Crystal & Symmetry & Case & Method & Remark & Result & measured \\
\hline
ZnHfS$_{3}$ & R$\bar{3}$c, No. 167 & - & r²SCAN & - & average volume per atom 20.9 Å³ per atom & - \\
SrSiNb$_{2}$O$_{8}$ & C2/m, No. 12 & - & GGA-PBEsol & - & ε(0) 10.5 & - \\
ordered GaP$_{0.5}$As$_{0.25}$Sb$_{0.25}$ & P3m1, No. 156 & - & CAM-B3LYP & - & average volume per atom 23.0 Å³ per atom & - \\
La3In2Al & P-3m1 & - & MACE-MPA-0 (machine-learned potential) & - & incompressibility 48 GPa & - \\
VTi$_{3}$C$_{4}$ & I4/mmm, No. 139 & - & HSE & - & D(E) averaged from about 0.2 eV below to about 0.2 eV above E$_{F}$ 0.223 states/eV per atom; G$_{VRH}$ 224.9 GPa; Young's modulus E in the Hill approximation 537.7 GPa; stiffness matrix element C11 605.4 GPa; stiffness matrix element C12 138.7 GPa; stiffness matrix element C13 138.3 GPa & - \\
cubic barium zirconate & - & [110]–[001] shear strain: +1.5% & HSE & - & computed band-gap energy 4.59 eV & unstrained BaZrO3 (perovskite, Pm-3m): band gap 5.0 eV (powder, optical spectroscopy) \\
Hf$_{4}$N & Pm$\bar{3}$m, No. 221 & -1.5% axial strain in the [001] direction & HSE03 & - & D(E) averaged from about 0.2 eV below to about 0.2 eV above E$_{F}$ 0.819 states/eV per atom; strain energy 2.354 meV atom⁻¹; uniaxial stress σ (positive in tension) -2.793 GPa & - \\
Ti$_{4}$ZrN$_{4}$ & I4/m, No. 87 & - & DFT-LDA & - & D(E) averaged from about 0.2 eV below to about 0.2 eV above E$_{F}$ 0.485 states/eV per atom & - \\
Ba$_{3}$SrNb$_{2}$O$_{9}$ & P$\bar{3}$m1, No. 164 & - & SevenNet-0 (machine-learned potential) & - & min. optical phonon freq. at Γ (imag. as negative) -81.86 cm⁻¹ & - \\
ordered LiMg$_{0.5}$Zn$_{0.5}$N & R3m, No. 160 & [11$\bar{2}$0]–[1$\bar{1}$00] shear strain: +4.5% & r²SCAN+D4 & without LO-TO splitting & highest optical phonon frequency at Γ 576 cm⁻¹ & - \\
ordered NaBr$_{0.25}$Cl$_{0.75}$ & Amm2, No. 38 & keeping the Ag$_{4}$BrCl$_{3}$ lattice & HSE06+BSE & - & ground-state direct-exciton binding energy 1.157 eV; lowest bright exciton energy 4.678 eV; refractive index at λ = 589 nm from the Bethe–Salpeter equation 1.682 & - \\
stannite-type CZTSe & - & - & AM05 & - & computed band-gap energy 0.00 eV & Cu2ZnSnSe4 (kesterite, I-4): band gap 1.05 eV (300 K, direct) \\
CeNiGe$_{3}$ & Fmm2, No. 42 & - & GGA-PBEsol & - & computed band-gap energy 0.00 eV & CeNiGe3 (Cmmm): band gap 0 eV (a metal, no gap) \\
BiSbGeO5 & Cm & +2.4% uniaxial strain along [001] & HSE & - & average volume per atom 15.0 Å³ per atom & - \\
rhombohedral tungsten disulfide & - & - & vdW-DF-cx & - & average volume per atom 17.7 Å³ per atom & volume 17.74 Å³/atom (diffraction) \\
ZnYAl$_{4}$ & P$\bar{3}$m1, No. 164 & - & HSE & doubtful: it includes the strain energy of another functional's geometry & formation enthalpy -0.19 eV per atom & - \\
magnesium oxide & - & +1.6% axial strain in the [110] direction & rigid-ion Morse (force field) & - & average volume per atom 9.6 Å³ per atom & unstrained MgO (Fm-3m): volume 9.34 Å³/atom (diffraction) \\
palladium dioxide & P6$_{3}$mc, No. 186 & - & r²SCAN+D3(BJ) & - & electron effective mass 0.78 m₀ & - \\
BaPtGe$_{3}$ & I4mm, No. 107 & - & GGA-PBEsol & - & formation enthalpy -0.71 eV per atom & - \\
Au$_{3}$AgZn$_{2}$ & P4/mmm, No. 123 & - & HSE & doubtful: it relaxed to a cell whose proportions differ from the given one's by over 8% & D(E) averaged from about 0.2 eV below to about 0.2 eV above E$_{F}$ 0.218 states/eV per atom; stiffness matrix element C11 110.7 GPa; stiffness matrix element C12 117.5 GPa; stiffness matrix element C13 123.7 GPa; stiffness matrix element C33 110.1 GPa; stiffness matrix element C44 51.14 GPa & - \\
CrIr & P4/mmm, No. 123 & - & GGA-PBEsol & - & D(E) averaged from about 0.4 eV below to about 0.4 eV above E$_{F}$ 1.064 states/eV per atom; highest Γ-point phonon frequency of the simulation cell 230.9 cm⁻¹ & - \\
A15 V$_{3}$Au & - & - & HSEsol & - & computed band-gap energy 0.00 eV & band gap 0 eV (A15, a metal, no gap) \\
Pb3Ge2S3Se2 & R3m & on the lattice of Pb3Sn2S3Se2 & r²SCANh+SOC & doubtful: the cells may differ in a second way, such as a distortion that only some of them made, so their differences needn't come from the stated change & computed lowest direct bandgap 1.096 eV & - \\
Ag$_{2}$HgSiS$_{2}$Se$_{2}$ & C2, No. 5 & - & r²SCAN & - & average volume per atom 23.9 Å³ per atom & - \\